As2In3Sb [P1]
functional: r2SCAN
maximum distance from In to its first-shell neighbors: 2.823 angstrom

B2 AlNi, +1.5% biaxial strain in the (001) plane, other dimensions held
functional: EAM (force field)
remark: without LO-TO splitting
top zone-centre optical mode: 310 cm⁻¹

NaCl-type INa, at 2 GPa
functional: HSE06
calculated band gap E_g: 5.00 eV
experiment: INa (Fm-3m) at ambient pressure: band gap 5.9 eV

MnNbO4 [Cmmm]
functional: PBEsol
remark: not the ground state
ΔE_f: -2.30 eV atom⁻¹

WMo3 [Cmmm], -4.5% uniaxial strain along [010]
functional: PBEsol
electronic DOS in a window of about ±0.2 eV centered on the Fermi energy: 0.612 states/eV per atom
average Fermi velocity: 7.273 10⁵ m/s
σ (uniaxial, tension positive): -15.24 GPa

MnP-type NiSi [Pnma], +1% biaxial strain in the (001) plane
functional: r2SCAN
volume: 12.0 Å³/atom
experiment: unstrained NiSi (Pnma): volume 12.10 Å³/atom (diffraction)

Ni [Fm-3m]
functional: PBE
electronic DOS in a window of about ±0.2 eV centered on the Fermi energy: 1.695 states/eV per atom
average Fermi velocity: 2.777 10⁵ m/s
spin polarization near E_F: -79.80 %
isotropic shear modulus μ (Hill approximation): 92.83 GPa
isotropic Young's modulus in the Voigt–Reuss–Hill (VRH) scheme: 240.4 GPa
C11: 273.4 GPa
experiment: shear modulus 76 GPa (typical value), Young's modulus 200 GPa (fcc), C11 250 GPa (rounded values)

CNTaV [R3m]
functional: PBE
electronic DOS in a window of about ±0.2 eV centered on the Fermi energy: 0.419 states/eV per atom
average Fermi velocity: 4.679 10⁵ m/s

tetragonal GeO2, +2% biaxial strain in the (001) plane
functional: HSE06@PBE
calculated band gap E_g: 3.12 eV
experiment: unstrained GeO2 (rutile, P42/mnm): band gap 4.68 eV

ordered Cd0.5Hg0.5S [P3m1], P3m1 order with 17% unlike pairs
functional: PBEsol
ΔE_f: -0.43 eV atom⁻¹

Al2SeS [P-6m2], +4.5% biaxial strain in the (0001) plane
functional: PBEsol+D3(BJ)
orientationally averaged effective hole mass (harmonic average): 0.372 m₀
energy difference ΔE with respect to the unstrained lattice: 31.74 meV per atom
half-trace of the in-plane stress tensor (compression negative): 4.920 GPa

BaCaOSe [P4/mmm], at 4.5 GPa
functional: PBE
calculated band gap E_g: 1.39 eV